[r²SCAN] InPS4 (I-4, no. 82): G_VRH = 13.17 GPa, VRH Young's modulus = 32.96 GPa, elastic tensor component C11 = 38.11 GPa, elastic tensor component C12 = 5.16 GPa, elastic tensor component C13 = 20.65 GPa [experimental value: C11 43.8 GPa (Brillouin scattering), C12 9.02 GPa (Brillouin scattering), C13 26.6 GPa (Brillouin scattering)]